First-principles data

Compound, Space group, Case, measured, Method, Remark, Highest zone-center phonon [cm-1]
PtBiSe, No. 198, -, -, PET-OMAD-S (machine-learned potential), without LO-TO splitting, 174
RhPtNiAl3, No. 99, -, -, DFT (PBEsol), without LO-TO splitting, 375
Hf2ZrTaN4, No. 119, -, -, SevenNet-l3i5 (machine-learned potential), without LO-TO splitting, 514
ordered Cd0.5Zn0.5Se, No. 160, -, -, PET-OMAD-S (machine-learned potential), without LO-TO splitting, 210
baddeleyite-type TiO2, -, -, "TiO2 (rutile, P42/mnm): highest zone-centre phonon 826 cm⁻¹ (single crystal, B2g mode)", DFT (PBEsol), without LO-TO splitting, 778
zinc-blende GaN, -, -, highest zone-centre phonon 552 cm⁻¹, PET-OMAD-S (machine-learned potential), without LO-TO splitting, 530
hexagonal La2O2S, -, under 16 GPa pressure, -, DFT (PBEsol), without LO-TO splitting, 442
BaMg2Sb2, No. 164, biaxially strained by +0.8% in the (0001) plane, -, DFT (PBEsol), without LO-TO splitting, 236
ordered In0.75Ga0.25P, No. 115, -, -, DFT (PBEsol), without LO-TO splitting, 342
B2AsSb, No. 115, -, -, PET-MAD-S 1.6 (machine-learned potential), without LO-TO splitting, 697
ZrWAlC, No. 187, -, -, PET-OMAD-S (machine-learned potential), without LO-TO splitting, 644
Hg2ZnTe3, I-4m2, -, -, DFT-LDA, without LO-TO splitting, 179
zinc-blende AlAs, F-43m, "+4.5% uniaxial strain along [001], other dimensions held", "unstrained AlAs (zinc blende, F-43m): highest zone-centre phonon 363 cm⁻¹ (Raman)", DFT-LDA, without LO-TO splitting, 346
LuScInN3, No. 107, -, -, PET-MAD-S 1.6 (machine-learned potential), without LO-TO splitting, 585
rutile GeO2, No. 136, biaxially strained by -2.4% in the (001) plane, "unstrained GeO2 (rutile, P42/mnm): highest zone-centre phonon 870 cm⁻¹ (single crystal, nonpolarized backscattering Raman)", DFT (PBEsol), without LO-TO splitting, 863
Pd2CuSb, No. 156, -, -, DFT (PBEsol), without LO-TO splitting, 229
Sr3NSb, No. 221, lattice parameters set to Ca3NSb values, -, PET-OMAD-S (machine-learned potential), without LO-TO splitting, 332
NbMo, No. 221, -, -, LAK, without LO-TO splitting, 239
half-Heusler TiNiSn, -, -, highest zone-centre phonon 255 cm⁻¹ (Raman spectroscopy), DFT (PBEsol), without LO-TO splitting, 254
SrCd4, No. 139, -, -, DFT (PBEsol), without LO-TO splitting, 153
RuIrPtCu, No. 156, -, -, DFT (PBEsol), without LO-TO splitting, 264
TaW2N3, P-6m2, -, -, DFT (PBEsol), without LO-TO splitting, 513
Ti2RuCu, No. 99, -, -, DFT (PBEsol), without LO-TO splitting, 306
Rb2PtC2, No. 164, biaxially strained by -1.5% in the (0001) plane, "unstrained Rb2PtC2 (P-3m1): highest zone-centre phonon 1833 cm⁻¹ (powder, Raman)", DFT (PBEsol), without LO-TO splitting, 1797